Computed values

Arsenic-site selenium (site 4 of 4) in In₃Ga₃As₄Sb₂ (No. 6) (1 in 8) was studied in r2SCAN+SOC (remark: doubtful: it includes the strain energy of another functional's geometry), where its substitution energy E_sub equals 0.09 eV. A (101̄0)-oriented film of Ti₆CuTe₂ (about 12 Å thick (on the ordered crystal's own axes)) was studied in HSE06 hybrid DFT, where its theoretical band gap equals 0.00 eV. Within HISS, CaMgPO4F (C2/c) is found to have a theoretical max. energy gap near EF of 8.787 eV and a theoretical energy of the lowest unoccupied state relative to the highest occupied state of 8.787 eV. A neutral sulfur-site vacancy (site 2 of 5) in Hf₂TiV₂S₁₀ (No. 164) (45-atom cell, from the pure elements) was studied in vdW-DF-C09 (remark: doubtful: it includes the strain energy of another functional's geometry), where its E_form equals 2.52 eV. Within BLYP, the TiAl3-type VPd₃ (100) surface (3.8 Å film) (remark: not the ground state; doubtful) is found to have a surface energy of 1.22 J m⁻². Y₂Pd₅Si₂ (No. 123) was studied in r2SCAN meta-GGA, where its DOS within ~0.4 eV of EF equals 0.330 states/eV per atom. Zn₃Al (No. 123) was studied in MACE-MPA-0 (machine-learned potential), where its volume equals 15.6 Å³/atom. Within MACE-MPA-0 (machine-learned potential), manganese-site niobium in L10 PtMn (1 in 16) (remark: doubtful: it relaxed to a cell whose proportions differ from the given one's by over 8%) is found to have a substitution energy E_sub of -0.28 eV. Within PET-OMat-S (machine-learned potential), Cu₂Mn₂Ga₂Se₅S (No. 1) (remark: not the ground state) is found to have an E_form of -0.47 eV per atom. Within HSE06 hybrid DFT, the Ti₂Mo₅ (0001) surface (No. 166) (12.7 Å film) is found to have a DOS within ~0.2 eV of EF of 0.653 states/eV per atom. Cs₂SnBrClI₂ (No. 12) was studied in DFT (PBEsol), where its alloy formation enthalpy from the I4/mmm parent compounds Cs₂SnCl₂I₂ and Cs₂SnBr₂I₂ equals 1.692 meV per atom. A neutral Pt interstitial in Ti3Pt4Si4 (C2/m) (33-atom cell, from the pure elements) was studied in HSE06 hybrid DFT (remark: doubtful: it includes the strain energy of another functional's geometry), where its E_form equals 1.18 eV. Within PET-OMat-S (machine-learned potential), Sc₂GeN (No. 194) is found to have a minimum optical phonon frequency ω_min at the Γ point (imaginary modes negative) of 84.74 cm-1. Within r2SCAN meta-GGA, the AuBi (010) surface (No. 70) (9.1 Å film) is found to have a workfunction of 4.39 eV. Within DFT (PBEsol), a neutral Ru-on-Sc antisite (site 1 of 2) in Sc2Ru4GaAl (P4/mmm) (32-atom cell, from the pure elements) is found to have an E_form of 1.71 eV. Rb₃KNa₂Li₂Te₄ (No. 42) was studied in HSE06 hybrid DFT, where its electron band mass equals 0.24 m_0. Within HSE06 hybrid DFT, the YSeF (112̄0) surface (No. 194) (9.9 Å film) is found to have a surface energy of 0.70 J m⁻². Within r2SCAN meta-GGA, Ba₂Zn₂GeSn (No. 187) is found to have an a of 4.563 Å and a c-axis length of 9.893 Å. Within PET-MAD-S 1.6 (machine-learned potential), the Hf₃Zn₂ (101) surface (No. 123) (6.3 Å film) is found to have a surface energy of 1.99 J m⁻². Within r2SCAN+rVV10, BaNi2As2O8 (R-3) is found to have a maximum local spin moment of 1.689 μB. In experiments on it, the ordered moment is 2 μB (for Ni, 4.2 K, neutron diffraction). Within r2SCAN meta-GGA, lithium-site sodium (next to 4 Li and 4 Si) in Li₂MgSi (No. 216) (1 in 32) is found to have an a of 6.386 Å, a mean dopant–neighbour distance over the 8 closest atoms of 2.846 Å and a relative change in volume per atom of 1.152 %. Within EAM (force field), Ta8AgAu3 (P1) (remark: doubtful: it relaxed to a cell whose proportions differ from the given one's by over 8%) is found to have a volume of 18.3 Å³/atom. the La₅Ag₄Cu (101) surface (No. 123) (7.2 Å film) was studied in vdW-DF-cx (remark: doubtful: it includes the strain energy of another functional's geometry), where its surface energy equals 1.25 J m⁻². Within PET-OMat-S+D3(BJ) (machine-learned potential), cadmium-site gallium in CdZn₃Te₄ (No. 1) (1 in 4) is found to have a substitution energy E_sub of 0.55 eV.